DFT results

h-ditungsten trinitride
functional: r2SCAN+rVV10
cell parameter a: 2.889 Å
lattice parameter c: 15.37 Å
experiment: a = 2.89, c = 15.286 Å

Mn4ZnN3 (space group P63/mmc), O substituting for N (site 1 of 2), 5.56% O
functional: HSE06
total spin moment ms of the cell: 95.2 Bohr magnetons
max. atomic spin moment ms: 3.893 Bohr magnetons

HfTiNbSn (space group P4mm)
functional: PET-OMat-S (machine-learned potential)
heat of formation: -0.26 eV/atom

β-NiMn
functional: rMS-RPBEl
N(E) within ~0.4 eV of EF: 0.553 states/eV per atom
spin polarisation near the Fermi level: -39.56 %
max. atomic spin moment ms: 3.767 Bohr magnetons

CsIF(101) surface (space group I4/mmm), film thickness 8.5 Å
functional: optB86b-vdW
electron affinity: 2.68 eV

BaCo2Si2, (101)-oriented film, ~11 Å thick, indexed on the ordered crystal's axes, outermost Si replaced by Pb
functional: BEEF-vdW
work function: 4.13 eV

HfZr2MoC4(010) surface (space group C2/m), film thickness 6.4 Å
functional: HSE06
work function: 3.58 eV

Sc2ZrO (space group Cmmm)
functional: r2SCAN-L
N(E) within ~0.2 eV of EF: 0.933 states/eV per atom
average electron speed at the Fermi level: 2.850 10⁵ m/s

Mo4AlSi3Ge4 (space group Imm2)
functional: HSE06
calculated E_gap: 0.00 eV

Ta2NiS4 (space group P-3m1), free-standing 2D crystal, layer count 2
functional: rVV10
calculated E_gap: 0.00 eV

Ti2VO6 (space group Pnnm)
functional: HSE06
calculated E_gap: 2.45 eV

TiGaAl (space group I41/amd), (001) surface, 6.0 Å film
functional: HSE06
N(E) within ~0.2 eV of EF: 0.387 states/eV per atom